DFT results

formula  symmetry  theory  result  experiment
Ca-Pt-Hg compound CaPt2Hg  P4/mmm  a learned potential, on a structure that the potential relaxed and DFT didn't  volume by a learned potential, on a structure that it relaxed and DFT didn't 17.89 Å³ per atom; formation energy by a learned potential, on a structure that it relaxed and DFT didn't -0.522 eV per atom; energy above rivals by a learned potential, on a structure that it relaxed and DFT didn't 152 meV per atom  -
FrLaO2 (francium lanthanum oxide)  R-3m  HSE06  theoretical least direct gap 3.82 eV; density 7.51 g/cm³  -
La3Yb  Pm-3m  anisotropic Eliashberg theory in PBEsol  superconducting temperature by anisotropic Eliashberg theory 4.3 K  -
TlSbSe2  R-3m  r2SCAN  volume 28.8 Å³ per atom  TlSbSe2 (Cmmm): volume = 28.21 Å³/atom (diffraction)
CuBeSi  F-43m  r2SCAN  density 4.46 g/cm³; energy above competing phases 155 meV/atom; cohesive energy 4.06 eV/atom; states at Fermi level 0.25 per eV per atom  -
ZrPoO4  C2/c  r2SCAN  energy of formation -2.37 eV per atom  -
LiSbS2  Cc  HSE06  theoretical least direct gap 0.42 eV  -
SmH3 (samarium hydride)  I4/mmm  r2SCAN  energy of formation -0.63 eV per atom  -
BiGaO3  Cmcm  HSE06  net moment 0.00 μB per atom  -
Nb3O7F  Cmm2  HSE06  theoretical band gap 3.44 eV  Nb3O7F (Cmmm): band gap = 3.39 eV (powder, UV-Vis diffuse reflectance)
AcGaO3 (actinium gallium oxide)  R3m  r2SCAN, of the electrons alone, at long wavelengths  birefringence 0.023; refractive index 2.019  -
sulvanite Cu3TaTe4  -  PBE  net moment 0.00 μB per atom  -
Ra-Cu-Cd compound Ra2CuCd  Pmmm  r2SCAN  energy of formation -0.09 eV per atom  -
Cu-Tl-In compound CuTlIn  F-43m  PBEsol  density 9.81 g/cm³; states at Fermi level 0.35 per eV per atom  -
Cu2GaBSe4  I-4  r2SCAN  energy of formation -0.37 eV per atom  -
ScTi2O3 (scandium titanium oxide)  P-62m  r2SCAN  net moment 0.00 μB per atom  -